Simulation summary

As measured, NaTaO3 (orthorhombic perovskite, Pnma) has a formation enthalpy of -1378 kJ/mol (powder, 298 K, oxide melt solution calorimetry with thermochemical cycle). Calculations on NaTaO3 (Fd-3m) with MACE-MPA-0+D3(BJ) (machine-learned potential) yield an E_form of -2.74 eV per atom.
With HSE06 hybrid DFT, we obtain for Hf2IrPtCu2Al2 (P-4m2) (remark: doubtful: it includes the strain energy of another functional's geometry) an E_form of -0.84 eV per atom.
With BLYP, we obtain for MgPdAu₆ (No. 139) (remark: doubtful: it includes the strain energy of another functional's geometry) an E_form of -0.21 eV per atom.
With r2SCAN+rVV10, we obtain for Sr₂In₃GaO₈ (No. 166) an E_form of -2.24 eV per atom.
Calculations on Co5AgCu (I4mm) with GGA-PBEsol yield an E_form of 0.21 eV per atom.
Measurements on NbC (Fm-3m) find a formation enthalpy of -140.7 kJ/mol, or -0.7291 eV/atom (298 K). Calculations on NbC (niobium monocarbide) (No. 216) with OFR2 yield an E_form of -0.13 eV per atom.
Calculations on ordered Zn₀.₇₅Cd₀.₂₅Se (No. 8) with GGA-PBEsol yield an E_form of -0.63 eV per atom.
In the lab, AuCu3 (Pm-3m) shows a formation enthalpy of -29 kJ/mol (320 K). With PET-MAD-S 1.6 (machine-learned potential), we obtain for AuCu₃ (No. 129) an E_form of 0.02 eV per atom.
Calculations on BiTaO4 (I41/amd) with LAK yield an E_form of -2.39 eV per atom.
With PET-MAD-S 1.6 (machine-learned potential), we obtain for Ba₂SnSTe₂Se (No. 71) an E_form of -1.41 eV per atom.
With PET-OMAD-S (machine-learned potential), we obtain for Hf₄AlC₃ (No. 194) an E_form of -0.88 eV per atom.
With GGA-PBEsol, we obtain for CsGaCl₃ (No. 221) an E_form of -1.47 eV per atom.
With optB86b-vdW, we obtain for Ti₂Ir₃CuSi₄ (No. 115) an E_form of -0.58 eV per atom.
Calculations on Fe₃Pt₄Ga (No. 47) with GGA-PBEsol yield an E_form of -0.30 eV per atom.
With BLYP, we obtain for Ba4SrO5 (I4/m) (remark: doubtful: it includes the strain energy of another functional's geometry) an E_form of -2.72 eV per atom.
Calculations on AuCoIn₂ (No. 156) with GGA-PBEsol yield an E_form of 0.25 eV per atom.
With vdW-DF-C09, we obtain for Y₂RuPt₃Si₄ (No. 115) (remark: doubtful: it includes the strain energy of another functional's geometry) an E_form of -1.08 eV per atom.
Calculations on TiRhCoGa (No. 216) with RPA@PBEsol (remark: not the ground state; doubtful: it includes the strain energy of another functional's geometry) yield an E_form of -0.67 eV per atom.
Experimentally, MgNb2O6 (Pbcn) has a formation enthalpy of -2576 kJ/mol (powder, DSC heat of reaction of MgO with Nb2O5). Calculations on MgNb₂O₆ (magnesium niobate) (No. 162) with RPA@r2SCAN yield an E_form of -2.79 eV per atom.
Calculations on Zr₃SnN (No. 63) with HSE06 hybrid DFT yield an E_form of -1.13 eV per atom.
With HSE06 hybrid DFT, we obtain for Pt3PdGe4 (Pm) an E_form of -0.60 eV per atom.
With PBEsol+D3(BJ), we obtain for Cu4Cd3SnBi4 (P-43m) (remark: doubtful: it includes the strain energy of another functional's geometry) an E_form of 0.11 eV per atom.
Calculations on MoPtTi (No. 65) with GGA-PBEsol yield an E_form of -0.45 eV per atom.
Calculations on Ta12FeOs3 (I4/mmm) with r2SCAN meta-GGA yield an E_form of -0.24 eV per atom.
With HSE06 hybrid DFT, we obtain for Mg₂CoZn₃ (No. 166) an E_form of 0.00 eV per atom.
Calculations on LaCuF₆ (No. 148) with WC (remark: doubtful: it includes the strain energy of another functional's geometry) yield an E_form of -2.66 eV per atom.
With PET-MAD-S 1.6 (machine-learned potential), we obtain for HgAlInS2Te2 (C2) an E_form of -0.63 eV per atom.
With r2SCAN+SOC, we obtain for ZrRhGa (No. 189) an E_form of -0.90 eV per atom.
Calculations on Ti5Te4 (I4/m) with HSE06 hybrid DFT (remark: doubtful: it includes the strain energy of another functional's geometry) yield an E_form of -0.76 eV per atom.
With SCAN, we obtain for Y₂Ru₃Au (No. 166) (remark: doubtful: it includes the strain energy of another functional's geometry) an E_form of -0.47 eV per atom.
With r2SCAN meta-GGA, we obtain for Ba₃La₆CoNi₂ (No. 162) an E_form of -0.05 eV per atom.
With GGA-PBEsol, we obtain for CaLa₃Rh₂Si₂ (No. 1) an E_form of -0.70 eV per atom.